Computed values

Compound	Space group	Case	Method	Remark	Result	experiment
TaVSe₈	P422, tetragonal	-	TPSS	doubtful: it includes the strain energy of another functional's geometry	E_form -0.5 eV per atom	-
NbSiAs	P4/nmm	(100) surface, 6.9 Å film	PBEsol	-	density of electronic states g(E) within roughly 0.2 eV on either side of the Fermi level 0.587 states/eV per atom	-
Al₃PAs₂	I-4m2, tetragonal	-	RPBE	doubtful	effective mass of electrons 0.33 m₀	-
ordered Mg₀.₇₅Cd₀.₂₅S	R3m, rhombohedral	indium dopant on a cadmium site, -1.5% (111) epitaxial strain, dopant fraction 1/4	HSE06	-	computed largest gap near E_F 2.807 eV; computed ε(lowest unoccupied) − ε(highest occupied) 0.245 eV; largest atomic spin magnetic moment 0.302 μB	-
arsenious sulfide	C2/m, monoclinic	tin dopant on an arsenic site (6-fold site), site fraction 1/12	r2SCAN0	doubtful	cell spin magnetic moment 0.000 μB; largest atomic spin magnetic moment 0.000 μB	-
MgZnCdO₃	Cm, monoclinic	-	LDA	-	E_form -2.0 eV per atom	-
Tl3VSe3S	R3m	-	TPSS	-	hole effective mass m_h* harmonically averaged over directions 0.730 m₀	-
ordered GeS₀.₅Se₀.₅	Pmn2₁, orthorhombic	ε_biaxial = +2.4%, strain plane (010) in the ordered-cell basis	rev-vdW-DF2	-	unit-cell edge length a 3.877 Å; cell length b 10.65 Å; cell parameter along the c axis 4.458 Å	-
ordered MgGa₀.₅Al₁.₅O₄	P1, triclinic	neutral gallium-on-aluminum antisite (site 2 of 3), cell size N_atoms = 28	r2SCAN	-	average outward movement of the atoms coordinating the defect site 0.056 Å; maximum atomic displacement in the host lattice 0.068 Å	-
LiBC₅	Amm2, orthorhombic	-	PBE	-	density of electronic states g(E) within roughly 0.4 eV on either side of the Fermi level 0.024 states/eV per atom	-
ordered Ni₂Ge₀.₅Si₀.₅	Pmn2₁, orthorhombic	-	PBEsol	-	E_form -0.5 eV per atom	-
ordered TaMo₄Ge₁.₅Si₁.₅	C2, monoclinic	-	PBE	-	atomic volume 15 Å³ per atom	-
SrSnP	P4/nmm, tetragonal	(100)-oriented surface, 6.5 Å thick film	PBEsol	-	density of electronic states g(E) within roughly 0.2 eV on either side of the Fermi level 0.249 states/eV per atom	-
MgInAlO₄	Imma, orthorhombic	mercury dopant on an indium site, site fraction 1/4	r2SCAN	-	unit-cell edge length a 5.934 Å; cell length b 6.133 Å; cell parameter along the c axis 8.666 Å; average bond length at the dopant site (6 nearest neighbors) 2.250 Å; atomic volume change ΔΩ/Ω_0 1.193 %	-
PbSb₂O₃S₃	Cm, monoclinic	-	r2SCAN	-	hole effective mass m_h* harmonically averaged over directions 1.252 m₀	-
PdTaNbS₆	Cm, monoclinic	two-dimensional (2D) nanosheet, 2L	PBE	-	density of electronic states g(E) within roughly 0.2 eV on either side of the Fermi level 0.161 states/eV per atom	-
MnNiP	Pnma, orthorhombic	(010)-oriented surface, 5.2 Å thick film	PBE	-	surface energy γ 1.7 J/m^2	-
NbNiSi	F-43m, cubic	iron dopant on a nickel site, site fraction 1/8	rVV10	doubtful: it includes the strain energy of another functional's geometry	ΔE_sub -1.1 eV	-
collapsed tetragonal calcium iron arsenide	I4/mmm, tetragonal	(100)-oriented surface, 7.9 Å thick film	LDA	doubtful	density of electronic states g(E) within roughly 0.2 eV on either side of the Fermi level 1.095 states/eV per atom	-
potassium hexafluoroarsenate(V)	R-3, rhombohedral	(11-20)-oriented surface, 7.4 Å thick film	PET-MAD-S 1.6+D3(BJ) (machine-learned potential)	-	surface energy γ 0.2 J/m^2	-
3R-WS2	R3m	sheet, 2 layers	LDA	-	computed minimum vertical band gap 1.801 eV	bulk WS2 (3R, R3m): smallest direct gap = 2.06 eV (77 K, A exciton transition energy, exciton binding not added)
La₃Sc	P6₃/mmc, hexagonal	(0001)-oriented surface, 14.2 Å thick film	PET-OMat-S (machine-learned potential)	-	surface energy γ 0.6 J/m^2	-
MgSiO3	C2/m	-	PBEsol	-	min. optical phonon freq. at Γ (imag. as negative) 164.4 1/cm; mean electronic dielectric constant ε_∞ 3.195	MgSiO3 (Pbca): electronic permittivity = 2.69 (along b, 60 K, polarised infrared reflectance)
nickel monosilicide	Pmmn, orthorhombic	(001)-oriented surface, 4.7 Å thick film	rVV10	doubtful: it includes the strain energy of another functional's geometry	surface energy γ 1.6 J/m^2	-
BaZrAl₄Ge₄	P2/m, monoclinic	-	PBE	-	unit-cell edge length a 7.021 Å; cell length b 4.267 Å; cell parameter along the c axis 7.395 Å; β (conventional cell) 90.63 deg	-
A7 elemental antimony	-	-	SevenNet-l3i5 (machine-learned potential)	-	atomic volume 32 Å³ per atom	volume = 30.14 Å³/atom (diffraction)
beta-Li3PO4	Pmn21	Mg substituting for Li (site 1 of 2), 1 in 12	PET-OMat-S (machine-learned potential)	-	ΔE_sub 1.3 eV	-
Ni₂Cu₃	C2/m, monoclinic	-	EAM (force field)	-	polycrystalline shear modulus in the Voigt-Reuss-Hill approximation 62.64 GPa; VRH Young's modulus 165.6 GPa; Poisson's ratio ν_H in the Hill approximation 0.322; polycrystalline longitudinal elastic wave velocity v_l 5.191 km/s; polycrystalline transverse sound velocity 2.662 km/s; Debye characteristic temperature from elastic data 392.4 K	-
InAl₂Sb₃	Imm2, orthorhombic	(010)-oriented surface, 20.2 Å thick film	r2SCAN	-	CBM depth below vacuum 4.1 eV	-
tetragonal zirconium(IV) oxide	-	(100)-oriented surface, 5.4 Å thick film	rigid-ion Morse (force field)	doubtful	surface energy γ 2.5 J/m^2	ZrO2 (tetragonal, P42/nmc): mean surface energy = 0.9 J/m² (powder, nanostructure, surface enthalpy, nanocrystalline, area from XRD crystallite size, oxide melt solution calorimetry)
hcp copper	P6₃/mmc, hexagonal	(0001)-oriented surface, 8.4 Å thick film	PBE	doubtful	mean nearest-neighbor separation 2.564 Å	-
ordered Ba₀.₅Sr₀.₅ZrO₃	Amm2, orthorhombic	-	PBE	doubtful	hole effective mass m_h* harmonically averaged over directions 1.331 m₀	-